When Al2O3 (space group R3m) (-1.2% uniaxial strain along [0001]) is calculated with PET-MAD-S 1.6+D3(BJ) (machine-learned potential) (remark: without LO-TO splitting), the highest Γ-point phonon frequency is 867 cm^-1. Experimentally, unstrained Al2O3 (corundum, R-3c) has a highest zone-centre phonon of 751 cm⁻¹ (ceramic, Raman backscattering). We ran PBE on ordered Zr0.25Hf0.75O2 (space group P2/m) (remark: without LO-TO splitting) and found that its highest Γ-point phonon frequency is 762 cm^-1. When SnGe2SiO8 (space group Cmmm) is calculated with PBEsol (remark: without LO-TO splitting), the highest Γ-point phonon frequency is 833 cm^-1. We ran PBE+D3(BJ) on ordered GaSe0.5S0.5 (space group P63mc) (remark: without LO-TO splitting) and found that its highest Γ-point phonon frequency is 335 cm^-1. When GaSe0.5S0.5 (alloy, layered hexagonal, P63/mmc) is measured, the highest zone-centre phonon is 340 cm⁻¹ (Raman spectroscopy). When Ge2SnTiO6 (space group P4/mmm) is calculated with MACE-MPA-0 (machine-learned potential) (remark: without LO-TO splitting), the highest Γ-point phonon frequency is 809 cm^-1. We ran LDA on MgZnO2 (space group P-4m2) (+2.4% biaxial strain in the (100) plane, other dimensions held) (remark: doubtful; without LO-TO splitting) and found that its highest Γ-point phonon frequency is 514 cm^-1. We ran PBE on NbP (space group P-6m2) (on the lattice of MoP) (remark: without LO-TO splitting) and found that its highest Γ-point phonon frequency is 417 cm^-1. Experimentally, unstrained NbP (I41md) has a highest zone-centre phonon of 391 cm⁻¹ (single crystal, Raman at room temperature). We ran PET-OMat-S (machine-learned potential) on Sn3Hg3Ni4 (space group P2/m) (remark: without LO-TO splitting) and found that its highest Γ-point phonon frequency is 204 cm^-1. When stannite-type GaZn2CuS4 (+2% uniaxial strain along [001], other dimensions held) is calculated with r2SCAN (remark: without LO-TO splitting), the highest Γ-point phonon frequency is 345 cm^-1. When ordered Hf0.5Ti0.5I4 (space group C2) is calculated with MACE-MPA-0+D3(BJ) (machine-learned potential) (remark: without LO-TO splitting), the highest Γ-point phonon frequency is 248 cm^-1. When tiemannite (HgSe) (+1.2% biaxial strain in the (111) plane) is calculated with Stillinger-Weber (force field) (remark: without LO-TO splitting), the highest Γ-point phonon frequency is 214 cm^-1. Measurements on unstrained HgSe (F-43m) find a highest zone-centre phonon of 132 cm⁻¹ (far-infrared reflectivity). When In3SrNaP4 (space group P-43m) is calculated with PBE+D4 (remark: doubtful; without LO-TO splitting), the highest Γ-point phonon frequency is 368 cm^-1. We ran PBEsol on TiSr2GeO6 (space group Fm-3m) (on the lattice of Sr2ZrGeO6) (remark: without LO-TO splitting) and found that its highest Γ-point phonon frequency is 705 cm^-1. We ran PBEsol on SnMgN2 (space group P3m1) (remark: without LO-TO splitting) and found that its highest Γ-point phonon frequency is 662 cm^-1. We ran SevenNet-l3i5 (machine-learned potential) on PbRuO3Te (space group Amm2) (remark: without LO-TO splitting) and found that its highest Γ-point phonon frequency is 550 cm^-1. When BaTiO3 (space group Amm2) (at 3 GPa) is calculated with PBE (remark: without LO-TO splitting), the highest Γ-point phonon frequency is 531 cm^-1. When BaTiO3 (Amm2) at ambient pressure is measured, the highest zone-centre phonon is 532 cm⁻¹ (Raman scattering). When HfSnS2Se2 (space group P2/m) (+1.5% biaxial strain in the (100) plane) is calculated with PBE+D3(BJ) (remark: without LO-TO splitting), the highest Γ-point phonon frequency is 293 cm^-1. We ran PBE on rock salt AlN (remark: without LO-TO splitting) and found that its highest Γ-point phonon frequency is 441 cm^-1. In experiments on AlN (F-43m), the highest zone-centre phonon is 646 cm⁻¹ (film, infrared spectroscopic ellipsometry). When Tl9ScLu2 (space group P-3m1) is calculated with PET-MAD-S 1.6 (machine-learned potential) (remark: without LO-TO splitting), the highest Γ-point phonon frequency is 132 cm^-1. We ran LDA on Ge2Si (space group I-4m2) (+2% biaxial strain in the (001) plane) (remark: without LO-TO splitting) and found that its highest Γ-point phonon frequency is 388 cm^-1. We ran GFN1-xTB (tight binding) on HfSi7C8 (space group P3m1) (remark: without LO-TO splitting) and found that its highest Γ-point phonon frequency is 857 cm^-1. When ordered GeS0.8Se0.2 (space group Immm) is calculated with MACE-MPA-0 (machine-learned potential) (remark: without LO-TO splitting), the highest Γ-point phonon frequency is 237 cm^-1. We ran PBE on LuBi2O4Cl (space group P4/mmm) (remark: without LO-TO splitting) and found that its highest Γ-point phonon frequency is 535 cm^-1. When InAs (-2% biaxial strain in the (001) plane) is calculated with GFN1-xTB (tight binding) (remark: without LO-TO splitting), the highest Γ-point phonon frequency is 235 cm^-1. When unstrained InAs (zincblende, F-43m) is measured, the highest zone-centre phonon is 217.4 cm⁻¹ (300 K, polarized micro-Raman). When rock salt HfN (space group Fm-3m) is calculated with revPBE (remark: without LO-TO splitting), the highest Γ-point phonon frequency is 476 cm^-1. When SnTiCa2O6 (space group Amm2) is calculated with MACE-MPA-0 (machine-learned potential) (remark: without LO-TO splitting), the highest Γ-point phonon frequency is 765 cm^-1. When ordered Hf0.5Zr0.5C (space group R-3m) (-2% biaxial strain in the (0001) plane) is calculated with PBE (remark: without LO-TO splitting), the highest Γ-point phonon frequency is 697 cm^-1. We ran LDA on CdI2-type HfS2 (-0.5% biaxial strain in the (0001) plane) (remark: without LO-TO splitting) and found that its highest Γ-point phonon frequency is 337 cm^-1. Experimentally, unstrained HfS2 (P-3m1) has a highest zone-centre phonon of 336 cm⁻¹ (single crystal, Raman scattering). We ran PET-OMAD-S (machine-learned potential) on Ge5Si (space group P-3m1) (remark: without LO-TO splitting) and found that its highest Γ-point phonon frequency is 383 cm^-1. When a two-dimensional (2D) nanosheet of InSbSeTe2 is calculated with r2SCAN (remark: without LO-TO splitting), the highest Γ-point phonon frequency is 182 cm^-1. We ran PBEsol on a two-dimensional (2D) nanosheet of BiSbTe3 (-1.5% biaxial strain in its plane) (remark: without LO-TO splitting) and found that its highest Γ-point phonon frequency is 177 cm^-1. When ordered W0.5Mo0.5Te2 (space group P-6m2) (+1.6% uniaxial strain along [1-100]) is calculated with rVV10 (remark: without LO-TO splitting), the highest Γ-point phonon frequency is 270 cm^-1.